Crystal & Symmetry & Case & measured & Method & Remark & Result \\
\hline
Sr$_{2}$CaCoS$_{6}$ & P2$_{1}$/c, #14 & spins alternating (001) planes & - & DFT-r2SCAN & - & mean atomic volume 22.2 Å³ per atom \\
Cs4Pb2Cl4IBr3 & Amm2 & - & - & DFT-HSE06 & - & theoretical bandgap energy 3.30 eV \\
magnesium scandium sulfide (MgSc$_{2}$S$_{4}$) & R$\bar{3}$m, #166 & - & - & rev-vdW-DF2 & - & electron band mass 1.42 mₑ \\
ScAgLiAl & F$\bar{4}$3m, #216 & - & - & DFT-r2SCAN & - & density 4.605 g/cm3; mean nearest-neighbor separation 2.796 angstrom; cell length a 6.458 angstrom; mean bond length between the Ag site and its 8 nearest neighbours 2.796 angstrom \\
Sc4SnSe3 & Cmmm & -1.5% biaxial strain in the (010) plane & - & DFT-PBEsol & - & DOS near E$_{F}$ (about ±0.2 eV) 0.458 states/eV per atom; strain energy per atom 6.595 meV atom⁻¹; average in-plane normal stress (+ tensile, − compressive) -3.518 GPa \\
Pu$_{4}$YCo$_{3}$ & I4/mcm, #140 & - & - & DFT-PBEsol & doubtful & density 13.55 g/cm3; mean nearest-neighbor separation 2.644 angstrom; cell length a 10.19 angstrom; lattice constant c 5.866 angstrom; mean bond length between the Y site and its 6 nearest neighbours 2.830 angstrom \\
CO2 & P42/mnm & - & - & rVV10 & - & electron band mass 0.71 mₑ \\
cadmium metastannate (CdSnO$_{3}$) & R$\bar{3}$c, #167 & -2% biaxial strain in the (0001) plane & - & DFT-r2SCAN & - & strain perpendicular to the (0001) plane 2.091 % \\
Sc$_{5}$SeS$_{4}$ & Immm, #71 & -1% uniaxial strain along [100] & - & PET-OMAD-S (machine-learned potential) & - & mean atomic volume 17.5 Å³ per atom \\
Mn$_{3}$Ni$_{5}$ & Cmmm, #65 & +1% uniaxial strain along [010] & - & DFT-PBEsol & - & mean atomic volume 11.3 Å³ per atom \\
AuCu3-type YTl$_{3}$ & - & - & - & PBEsol+U & - & DOS near E$_{F}$ (about ±0.4 eV) 0.514 states/eV per atom \\
NaNiTl2F6 & I4/mmm & - & - & DFT-r2SCAN & - & formation energy from the elements -2.23 eV atom⁻¹ \\
TiNi$_{7}$ & P$\bar{6}$m2, #187 & - & - & MEAM (force field) & - & shear modulus (VRH average) 73.98 GPa; aggregate Young's modulus Y (VRH) 193.4 GPa; C$_{11}$ 259.9 GPa; C$_{12}$ 130.5 GPa; C$_{13}$ 105.9 GPa; C$_{33}$ 300.6 GPa \\
PbCl2-type cadmium difluoride & - & +1% biaxial strain in the (010) plane & unstrained CdF2 (Fm-3m): volume 13.03 Å³/atom (diffraction) & DFT-PBEsol & - & mean atomic volume 12.2 Å³ per atom \\
Y$_{4}$HfRh$_{5}$ & P4/mmm, #123 & +1% uniaxial strain along [001] & - & PET-OMat-S (machine-learned potential) & - & strain energy per atom 0.500 meV atom⁻¹; uniaxial stress (+ tensile, − compressive) 0.799 GPa \\
HfAg & P4/nmm, #129 & +2.25% shear strain between [100] and [001] & - & rMS-RPBEl & - & theoretical bandgap energy 0.00 eV \\